PET-OMat, quasi-harmonic to first order, on a structure that the potential relaxed and DFT didn't gives MgTi₂O₅ (magnesium dititanate) (space group Cmcm, no. 63) a coefficient of linear thermal expansion parallel to c at 300 K (machine learning force field) of 12.4 ×10⁻⁶ K⁻¹. Measurements on it find a linear thermal expansion coefficient of 15.64 10⁻⁶/K (pseudobrookite, along c, 298 to 873 K, in situ neutron powder diffraction).

a learned potential, quasi-harmonic to first order, on a structure that the potential relaxed and DFT didn't gives Sm₂WSiO₈ (space group I-4m2, no. 119) a coefficient of linear thermal expansion parallel to c at 300 K (machine learning force field) of 7.7 ×10⁻⁶ K⁻¹.

a learned potential, quasi-harmonic to first order, on a structure that the potential relaxed and DFT didn't gives TiP₂ (titanium diphosphide) (space group Pnma, no. 62) a coefficient of linear thermal expansion parallel to c at 300 K (machine learning force field) of 9.4 ×10⁻⁶ K⁻¹.